Computed values

Neutral $\mathrm{Ni_{Co}}$ (site 1 of 2) in tetragonal Co$_{3}$NiSi$_{8}$ [I4/mmm] (24-atom cell) was studied in rev-vdW-DF2, where its DOS near E$_{F}$ (about ±0.4 eV) equals 0.236 states/eV per atom.
Mg2Pr [Fd-3m] was studied in RPBE+U, where its DOS near E$_{F}$ (about ±0.4 eV) equals 1.397 states/eV per atom, its spin polarisation near the Fermi level equals 42.65 % and its largest local magnetic moment (spin contribution) equals 2.562 μB. In the lab, it shows an ordered moment of 2 μB (for Pr, neutron powder diffraction).